PBEsol predicts that a neutral germanium vacancy (VGe) in triclinic CsGeBrI2 in P1 (30 atoms/cell) has a calculated widest gap near the Fermi level of 0.953 eV and a calculated gap between filled and empty levels of 0.000 eV.
r²SCANh gives a neutral germanium vacancy (VGe) (site 4 of 6) in monoclinic SnGe6Se3Te4 in Cm (42 atoms/cell) a calculated widest gap near the Fermi level of 0.534 eV.
HISS predicts that fluorine-site hydrogen (HF) in hexagonal BaZnCO3F2 in P63/m (1 of 12 replaced) has a calculated widest gap near the Fermi level of 7.044 eV and a calculated gap between filled and empty levels of 7.044 eV.
evGW@r²SCAN gives gold-site mercury (HgAu) in orthorhombic KAuSe in Cmcm (1 of 8 replaced) (remark: doubtful) a calculated widest gap near the Fermi level of 1.583 eV.
HSE06 gives rhombohedral KCrS2 in R3m a calculated widest gap near the Fermi level of 2.459 eV, a calculated gap between filled and empty levels of 2.459 eV and a largest spin moment on one atom of 3.041 μB. Measurements on KCrS2 (R-3m) find an ordered moment of 3.04 μB (powder, for Cr, neutron diffraction).
M08-HX gives orthorhombic MgB4 in Pnma a calculated widest gap near the Fermi level of 2.366 eV and a calculated gap between filled and empty levels of 2.366 eV.
HSE06 predicts that germanium-site phosphorus (PGe) in alpha-quartz GeO2 in P3121 (1 of 9 replaced) has a calculated widest gap near the Fermi level of 5.043 eV and a calculated gap between filled and empty levels of 0.000 eV. Experiment gives undoped GeO2 (hexagonal, quartz type, P3121) a band gap of 6.6 eV.
HSE06 predicts that Zn substituting for Cr (site 1 of 2) in ScVCr2O6 in R3 (1 in 8) (remark: doubtful) has a calculated widest gap near the Fermi level of 1.254 eV.
HSE06 predicts that a neutral sulfur vacancy (VS) in tetragonal YAgS2 in P-421m (32 atoms/cell) has a calculated widest gap near the Fermi level of 2.397 eV and a calculated gap between filled and empty levels of 2.397 eV.
PBEsol predicts that a neutral silver vacancy (VAg) (site 1 of 3) in triclinic RbAg3Br6 in P1 (30 atoms/cell) has a calculated widest gap near the Fermi level of 2.057 eV and a calculated gap between filled and empty levels of 0.000 eV.
HISS gives a neutral H vacancy in Cs2PdH2 in Pnnm (30-atom cell) a calculated widest gap near the Fermi level of 1.205 eV, a calculated gap between filled and empty levels of 1.205 eV and a net spin moment of the cell of 1 μB.
WC gives orthorhombic ordered GaP0.75As0.25 in Cmc21 a calculated widest gap near the Fermi level of 1.089 eV and a calculated gap between filled and empty levels of 1.089 eV. In experiments on GaP0.75As0.25 (alloy, F-43m), the band gap is 2.12 eV (300 K, indirect, single-crystal epitaxial film, optical measurement).
HSE06 predicts that a neutral hydrogen interstitial (H_i) in orthorhombic MgCdZnSe3 in Imm2 (30 atoms/cell) (remark: doubtful) has a calculated widest gap near the Fermi level of 1.321 eV.
r²SCAN+rVV10 predicts that tungsten-site tantalum (TaW) (site 2 of 3) in monoclinic W3MoSe3Te5 in Cm (1 of 6 replaced) (remark: doubtful: the moment doesn't fit the electron count, so bands are partly filled on this k-mesh) has a calculated widest gap near the Fermi level of 0.555 eV and a calculated gap between filled and empty levels of 0.000 eV.
WC predicts that monoclinic In2Ga5P7 in Cm has a calculated widest gap near the Fermi level of 1.335 eV and a calculated gap between filled and empty levels of 1.335 eV.
LDA gives orthorhombic CaSiN2 in Pna21 a calculated widest gap near the Fermi level of 3.313 eV and a calculated gap between filled and empty levels of 3.313 eV. Experiment gives CaSiN2 (Pbca) an optical gap of 4.5 eV (at an unstated temperature, by diffuse reflectance).